DFT results

formula & symmetry & functional & volume [Å³/atom] & expt. \\
\hline
In5S5Cl & P2_1/m, No. 11 & r2SCAN & 24.4 & volume = 23.65 Å³/atom (diffraction) \\
RbBe2(BO3)F2 (RBBF) & R-3c, No. 167 & r2SCAN & 12.5 & RbBe2(BO3)F2 (C2): volume = 12.54 Å³/atom (diffraction) \\